Computed values

Formula  Symmetry  Case  Method  Remark  Average volume per atom [Å³/atom]  measured
zinc-blende GaAs  F-43m  +1.5% uniaxial strain along [001]  GGA-PBEsol  -  23.2  unstrained GaAs (F-43m): volume = 22.59 Å³/atom (diffraction)
ringwoodite (Mg2SiO4)  -  external pressure of 5 GPa  PET-MAD-S 1.6 (machine-learned potential)  -  9.1  Mg2SiO4 (Fd-3m) at ambient pressure: volume = 9.36 Å³/atom (diffraction)
N3 Na1  R-3m  under uniaxial strain of +2% in the [0001] direction  PET-OMAD-S (machine-learned potential)  -  14.6  -
rhombohedral BaTiO3  R3m  -  rigid-ion Morse (force field)  doubtful  12.8  volume = 12.85 Å³/atom (diffraction)
LiNbO2  P63/mmc  -  PET-OMAD-S (machine-learned potential)  -  9.4  volume = 9.66 Å³/atom (diffraction)
ordered Sn0.25Si0.75  Fmm2  -  PET-OMAD-S (machine-learned potential)  -  24.5  -
beta-LiAl  -  external pressure of 15 GPa  PET-MAD-S 1.6 (machine-learned potential)  -  12.7  -
ordered In0.5Al0.5P  P3m1  under biaxial strain of -3% in the (0001) plane  SCAN  -  21.8  -
Ag1 Al3  P4/mmm  -  r²SCAN  -  16.3  -
NaFeAs  P4/nmm  -  rSCAN  -  17.1  -
C2 Hf1 Mo1 V1  R3m  -  PET-OMat-S (machine-learned potential)  -  12.1  -
Si2 Y1  R-3m  -  r²SCAN  -  21.0  Si2 Y1 (P6/mmm): volume = 17.53 Å³/atom (diffraction)